Within LDA, InAlAsSb in P2221 (remark: without LO-TO splitting) is found to have a highest zone-center phonon frequency of 333 cm⁻¹. Within r²SCAN, IrNiCu in P3m1 (on the lattice of CoNiCu) (remark: without LO-TO splitting) is found to have a highest zone-center phonon frequency of 326 cm⁻¹. Within PBEsol, Sc8Zr2MgZn in I4/mmm, #139 (remark: without LO-TO splitting) is found to have a highest zone-center phonon frequency of 287 cm⁻¹. As measured, SiO2 (P42/mnm) at ambient pressure has a highest zone-centre phonon of 966.2 cm⁻¹ (Raman). pyrite-type SiO2 in Pa-3, #205 (at 6 GPa) was studied in HSE06 (remark: without LO-TO splitting), where its highest zone-center phonon frequency equals 859 cm⁻¹. Within HSE12s, PtAl4Sn in P4/mmm (remark: without LO-TO splitting) is found to have a highest zone-center phonon frequency of 360 cm⁻¹. YAuTe2 in R-3m, #166 was studied in PET-OMat-S (machine-learned potential) (remark: without LO-TO splitting), where its highest zone-center phonon frequency equals 199 cm⁻¹. Within PET-OMat-S (machine-learned potential), C15 HfV2 (remark: without LO-TO splitting) is found to have a highest zone-center phonon frequency of 255 cm⁻¹. Within PBEsol, TaTi2W3 in P4/mmm (remark: without LO-TO splitting) is found to have a highest zone-center phonon frequency of 263 cm⁻¹. Within r²SCAN, PtS in P42/mmc, #131 (at 3 GPa) (remark: without LO-TO splitting) is found to have a highest zone-center phonon frequency of 485 cm⁻¹. Within HSE06, VNi2Si2 in I4/mmm, #139 (remark: without LO-TO splitting) is found to have a highest zone-center phonon frequency of 586 cm⁻¹. BaRuAs2 in R-3m was studied in SevenNet-0 (machine-learned potential) (remark: doubtful: it relaxed to a cell whose proportions differ from the given one's by over 8%; without LO-TO splitting), where its highest zone-center phonon frequency equals 166 cm⁻¹. Within PET-OMat-S (machine-learned potential), MgAgNiAl in F-43m (remark: without LO-TO splitting) is found to have a highest zone-center phonon frequency of 284 cm⁻¹.